Simulation summary

| compound | symmetry | case | method | remark | result | experiment |
|---|---|---|---|---|---|---|
| GePtZr₂ | - | slab cut parallel to the (010) plane, about 8 Å thick (on the ordered crystal's own axes), with Pd for the outermost Pt | HISS | - | density of states within about 0.2 eV of the Fermi level 0.462 states/eV per atom | - |
| ErIr₂Si₂ | I4/mmm | - | r2SCAN+SOC | - | largest spin moment on one atom 2.693 μB; largest orbital moment on one atom, in size 1.020 μB | ordered moment = 8.76 μB (for Er, neutron diffraction and Mössbauer study) |
| Al₂BaO₄ | Ama2 | - | SevenNet-l3i5 (machine-learned potential) | - | volume 15.4 Å³/atom | Al2BaO4 (P6322): volume = 14.88 Å³/atom (diffraction) |
| CaO₂ | C2/c | (010) surface, 3.5 Å film | HISS | - | electron affinity 1.52 eV | - |
| θ-Al₂O₃ | C2/m | Ge(Al) (6-fold site), 1 in 12 | LDA | - | net spin moment of the cell 0.998 μB; largest spin moment on one atom 0.586 μB | - |
| ordered Mg₀.₅Zn₀.₅Te₀.₇₅Se₀.₂₅ | Pm | - | r2SCAN | - | mean electron mass 0.18 m_e | - |
| AgIrMoW | Pmm2 | - | r2SCAN+D3(BJ)-ATM+SOC | - | density of states within about 0.4 eV of the Fermi level 0.703 states/eV per atom | - |
| CdIn₂O₄ | I4₁/amd | Mo(Cd), 1 in 4 | HSE06 | doubtful: it includes the strain energy of another functional's geometry | substitution energy 2.36 eV | - |
| Ge₄IrLa₂Ni₃ | Cmm2 | In(Ge) (next to 2 Ir and 2 Ni), 1 in 12 | MACE-MPA-0 (machine-learned potential) | - | substitution energy 0.79 eV | - |
| AsBi₃S₇Sn | Cm | - | PBEsol | - | density 6.064 g/cm³; mean distance to the nearest neighbour 2.683 Å; lattice constant a 13.06 Å; lattice constant b 3.883 Å; lattice constant c 11.57 Å; β of the conventional cell 102.8 ° | - |
| RhV₈ | I4/mmm | Ti(V) (next to 8 V), 1 in 24 | SevenNet-l3i5 (machine-learned potential) | - | substitution energy -0.04 eV | - |
| ordered CdS₀.₅Se₀.₅ | Pmmn | Se(S)×, 32-atom cell | PBEsol | - | density of states within about 0.4 eV of the Fermi level 0.280 states/eV per atom | - |
| As₂Ca₂Ra | P3̄m1 | - | PET-MAD-S 1.6 (machine-learned potential) | without LO-TO splitting | top optical phonon 205 cm-1 | - |
| YSc3In2N6 | P2/m | neutral Sc-on-In antisite, 24-atom cell | v2-sregTM | - | calculated widest gap near the Fermi level 0.896 eV; calculated gap between filled and empty levels 0.896 eV | - |
| As₂AuCuK₄ | C2/m | - | r2SCAN50 | - | calculated widest gap near the Fermi level 3.745 eV; calculated gap between filled and empty levels 3.745 eV | - |
| Fe₂Si | P3̄m1 | - | CHGNet 0.3.0 (machine-learned potential) | - | volume 10.8 Å³/atom | - |